First-principles data

hexagonal Al$_{3}$Cu$_{2}$Sr [No. 191] | PBEsol | atomic volume 17.6 A^3/atom
bridgmanite (MgSiO3) [Pnma] | r²SCAN+D3(BJ)-ATM | atomic volume 8.1 A^3/atom [experiment: volume 8.13 Å³/atom (diffraction)]
orthorhombic Ga$_{3}$InAs$_{2}$Sb$_{2}$ [No. 38], P = 2 GPa | optB88-vdW | atomic volume 27.2 A^3/atom
La3CuO6 [P2/m] | r2SCAN | atomic volume 14.9 A^3/atom